ruthenium cobalt nickel germanide (RuCoNiGe$_{6}$) in P3m1 by DFT-PBEsol -> V/N 15.5 Å³/atom
B5NP2As2 in R3m by DFT-PBE -> V/N 11.5 Å³/atom
HfTiN in Cmmm by PET-OMat-S (machine-learned potential) -> V/N 14.0 Å³/atom
PbSnSSe in R3m by PET-OMat-S (machine-learned potential) -> V/N 27.5 Å³/atom
TaMo5N6 in C2/m by PET-MAD-S 1.6 (machine-learned potential) -> V/N 10.1 Å³/atom
Fe2CoNi in Cm, at 2.5 GPa by DFT-PBE -> V/N 11.2 Å³/atom
HfTiSi4 in Amm2 by PET-OMat-S (machine-learned potential) -> V/N 15.4 Å³/atom
wurtzite cadmium telluride by Stillinger-Weber (force field) -> V/N 34.0 Å³/atom; vs observed: CdTe (F-43m): volume 34.01 Å³/atom (diffraction)
PbSn2Se3 in P-3m1 by SevenNet-l3i5 (machine-learned potential) -> V/N 28.6 Å³/atom
niobium selenide (Nb$_{3}$Se$_{4}$) in P6$_{3}$/m by DFT-PBEsol -> V/N 21.2 Å³/atom; vs observed: volume 21.48 Å³/atom (diffraction)
Ti$_{3}$VGe$_{4}$Si$_{4}$ in Imm2 by DFT-PBE -> V/N 15.0 Å³/atom
intermetallic MnFeCo in P3m1 by DFT (LDA) -> V/N 9.8 Å³/atom
ordered Ta$_{0.5}$Nb$_{0.5}$C in P$\bar{6}$, -0.8% biaxial strain in the (0001) plane by DFT-PBEsol -> V/N 11.8 Å³/atom
TaWCN in R3m by DFT-PBEsol -> V/N 10.6 Å³/atom
platinum nickel silicide (PtNi$_{7}$Si$_{8}$) in Cm, at 2.5 GPa by rev-vdW-DF2 -> V/N 12.4 Å³/atom
LiBi in P4/mmm by DFT-r2SCAN -> V/N 24.1 Å³/atom
NbN in Fm-3m by SCAN -> V/N 10.6 Å³/atom; vs observed: volume 10.52 Å³/atom (diffraction)
Ta3V3B8 in Cm by DFT-PBEsol -> V/N 9.3 Å³/atom
intermetallic HfFe$_{6}$Ga$_{6}$ in Immm by PET-OMat-S (machine-learned potential) -> V/N 13.8 Å³/atom
manganese arsenide in Pnma, -1.5% biaxial strain in the (001) plane by DFT-PBEsol -> V/N 13.4 Å³/atom
barium tantalum osmium oxide (Ba$_{2}$TaOsO$_{6}$) in P4/mmm by DFT-PBEsol -> V/N 13.2 Å³/atom
intermetallic FeRu$_{3}$PtNi$_{3}$ in P$\bar{4}$m2 by DFT-PBE -> V/N 12.7 Å³/atom
MgFe2O4 in Fd-3m by DFT-PBE (remark: not the ground state) -> V/N 11.1 Å³/atom; vs observed: volume 10.43 Å³/atom (diffraction)
CuSnO2 in P4mm, at 2 GPa by r2SCAN+D3(BJ) -> V/N 14.7 Å³/atom
intermetallic Li$_{3}$Al$_{2}$Bi$_{2}$ in C2/m by PET-MAD-S 1.6 (machine-learned potential) -> V/N 23.6 Å³/atom
NaH$_{6}$TeO$_{6}$F in R3, -1.6% uniaxial strain along [0001] by DFT-PBE -> V/N 9.7 Å³/atom
ordered Si$_{0.25}$Ge$_{0.75}$ in P$\bar{4}$m2 by DFT-PBE -> V/N 23.1 Å³/atom
CdHgSe2 in P3m1, -1.5% biaxial strain in the (11-20) plane by PET-MAD-S 1.6 (machine-learned potential) -> V/N 29.0 Å³/atom
Ag3Cu3SnSb in Pmm2, at 16 GPa by DFT-PBE -> V/N 15.3 Å³/atom
intermetallic Mn$_{2}$CoNi in P2/m by MEAM (force field) -> V/N 11.6 Å³/atom
indium gallium nitride (InGa$_{2}$N$_{3}$) in P6$_{3}$mc by DFT (LDA) -> V/N 12.5 Å³/atom
cobalt nickel silicide (CoNi$_{3}$Si$_{8}$) in Pmmm, at 5 GPa by GFN1-xTB (tight binding) -> V/N 13.9 Å³/atom